Computed values

[GW (G0W0@r2SCAN)] Sr2Sb2O2S3 [C2/m], +2.4% biaxial strain in the (001) plane: calculated smallest direct gap = 1.978 eV; vs experimental value: unstrained Sr2Sb2O2S3 (P21/c): band gap = 2.44 eV (powder, diffuse reflectance)
[HSE06] V2MgO6 [C2/m]: calculated smallest direct gap = 4.274 eV
[HSE06] BaP3 [C2/m], +2% biaxial strain in the (100) plane: calculated smallest direct gap = 1.336 eV
[r²SCAN] HfZnCu2S4 [I-42m]: calculated smallest direct gap = 1.472 eV
[PBEsol] YBiO3 [R-3]: calculated smallest direct gap = 2.555 eV; vs experimental value: YBiO3 (defective fluorite-type cubic, Fm-3m): smallest direct gap = 3.6 eV (film, spectroscopic ellipsometry and optical transmission)
[HSE06+D3(BJ)] TeS2 [C2]: calculated smallest direct gap = 2.301 eV
[HSE06] InAl3P2As2 [R3m]: calculated smallest direct gap = 2.507 eV
[HISS] pyrite-type GeO2: calculated smallest direct gap = 4.715 eV; vs experimental value: GeO2 (rutile, P42/mnm): band gap = 4.68 eV
[HSE06] LaHS2 [P21/m], -3% uniaxial strain along [100]: calculated smallest direct gap = 3.455 eV, energy relative to the unstrained cell = 3.922 meV/atom, uniaxial stress, positive in tension = -1.830 GPa
[DSH] InScYN3 [I4mm]: calculated smallest direct gap = 1.922 eV
[rev-vdW-DF2] β-GaS [P63/mmc]: calculated smallest direct gap = 1.366 eV; vs experimental value: smallest direct gap = 2.79 eV (powder, diffuse reflectance)
[evGW0@PBEsol] In2O3 [R-3], +2.25% shear strain between [11-20] and [1-100]: calculated smallest direct gap = 2.477 eV; vs experimental value: unstrained In2O3 (cubic bixbyite, Ia-3): band gap = 2.9 eV
[HSE06] Ca2SSe [R3m]: calculated smallest direct gap = 3.887 eV
[HSE12s+SOC] Al2In2AsSb3 [Pmm2], on the lattice of In2Ga2AsSb3: calculated smallest direct gap = 0.824 eV
[HSE06] Sb2S3 [P21/m], on the lattice of Sb2Se3: calculated smallest direct gap = 1.287 eV; vs experimental value: unstrained Sb2S3 (Pnma): smallest direct gap = 1.72 eV (single crystal, direct, optical absorption)
[r²SCAN] Sc3AgAs2Se2 [P-4m2], on the lattice of AgAl3As2Se2: calculated smallest direct gap = 1.105 eV